Computed values

| compound | symmetry | case | theory | remark | result | experimental value |
|---|---|---|---|---|---|---|
| ScTaCl8 | P2, No. 3 | - | PBE+D3(BJ) | - | calculated density 3.203 g/cm^3; mean distance to the closest neighbouring atom 2.342 Å; a 6.120 Å; b 7.270 Å; lattice constant c 6.223 Å; ∠(a, c) of the conventional cell 107.5 deg | - |
| Ta3SbSe10 | P4mm, No. 99 | - | DFT (PBE) | - | formation energy per atom -0.12 eV per atom | - |
| half-Heusler MgCuSb | - | -0.75% biaxial strain parallel to (001) | AM05 | - | average DOS within approximately ±0.2 eV of the Fermi level 0.139 states/eV per atom; E_strain 0.869 meV/atom; average in-plane normal stress (+ tensile, − compressive) -0.927 GPa | - |
| Zr2CN | R-3m, No. 166 | uniaxial strain ε = -2.25% along [11-20] | PET-OMAD-S (machine-learned potential) | - | E_strain 6.994 meV/atom; axial stress under uniaxial loading (tensile positive) -8.318 GPa | - |
| Sn2SO | - | ultrathin sheet, in-plane ε_xx = ε_yy = -2% | HSE06@PBE | - | computed VBM–CBM gap 1.98 eV | - |
| B2AlP3 | P3m1 | - | DFT-LDA | doubtful | average DOS within approximately ±0.4 eV of the Fermi level 0.091 states/eV per atom | - |
| Ga3AlO6 | Cm, No. 8 | -1% biaxial strain parallel to (001) | DFT-LDA | - | hole effective mass m_h* harmonically averaged over directions 2.916 m_0 | - |
| Hf2TiIrSi4 | Pm, No. 6 | uniaxial strain ε = -0.75% along [010] | PET-OMAD-S (machine-learned potential) | - | volume per atom 15.4 A^3/atom | - |
| Al5P3As2 | I-4m2, No. 119 | - | DFT (PBEsol) | doubtful | CBM effective mass 0.36 m_0 | - |
| I-AuBr | I41/amd | -1% biaxial strain in the (110) plane | PET-OMat-S+D3(BJ) (machine-learned potential) | - | volume per atom 28.2 A^3/atom | unstrained AuBr (I41/amd): volume 27.85 Å³/atom (diffraction) |
| NaTmO2 | I41/amd | - | MACE-MPA-0 (machine-learned potential) | - | volume per atom 13.4 A^3/atom | - |
| Mg2CdPI2Cl | P4/mmm | -2% uniaxial strain along [001] | DFT (PBE) | - | a 5.704 Å; lattice constant c 5.733 Å; calculated density 4.284 g/cm^3; mean distance to the closest neighbouring atom 2.852 Å; shortest Cl–neighbor distance in the first coordination shell 2.852 Å; longest center-to-vertex distance in the Cl coordination polyhedron 2.852 Å | - |